[DFT (r2SCAN)] rhombohedral InAlO₃ (R3̄c, #167): B0 = 206 GPa
[DFT (LDA)] orthorhombic ordered Si₀.₅Ge₀.₅ (Pmma, #51): B0 = 86 GPa
[MACE-MPA-0 (machine-learned potential)] orthorhombic ordered Hf₀.₂₅Zr₀.₇₅N (Cmmm, #65): B0 = 257 GPa
[MACE-MPA-0 (machine-learned potential)] orthorhombic InTe (Pnnm, #58): B0 = 19 GPa [experimental value: InTe (I4/mcm): bulk modulus 28.7 GPa (high-pressure diffraction)]
[DFT (PBEsol)] orthorhombic GeSi₂ (Imma, #74): B0 = 85 GPa
[PET-OMat-S (machine-learned potential)] Ti3CuAl2 (P2/m): B0 = 110 GPa
[revPBE] delta-TaN (Fm3̄m, #225): B0 = 321 GPa [experimental value: TaN (phase not stated): bulk modulus 288 GPa]
[SevenNet-l3i5 (machine-learned potential)] cubic CuPtSb (F4̄3m, #216): B0 = 126 GPa
[DFT (PBEsol)] perovskite-type YRh3B (Pm-3m): B0 = 203 GPa
[WC] rhombohedral ordered Sc₀.₅In₀.₅N (R3̄m, #166): B0 = 190 GPa
[DFT (PBE)] rhombohedral ordered MgSn₀.₅Ge₀.₅O₃ (R3, #146): B0 = 167 GPa
[rSCAN] InP: B0 = 69 GPa [experimental value: bulk modulus 71.1 GPa (zincblende, single crystal, 300 K, from measured elastic constants, ultrasonic wave velocities)]
[PET-OMat-S (machine-learned potential)] trigonal Ga₂AlSb₃ (P3m1, #156): B0 = 47 GPa
[EAM (force field)] monoclinic Ni₃Cu₅ (P2/m, #10): B0 = 152 GPa
[PET-OMAD-S (machine-learned potential)] defect chalcopyrite CdGa₂Te₄: B0 = 29 GPa
[SevenNet-l3i5 (machine-learned potential)] cubic Ti₃SiC₄ (P4̄3m, #215): B0 = 164 GPa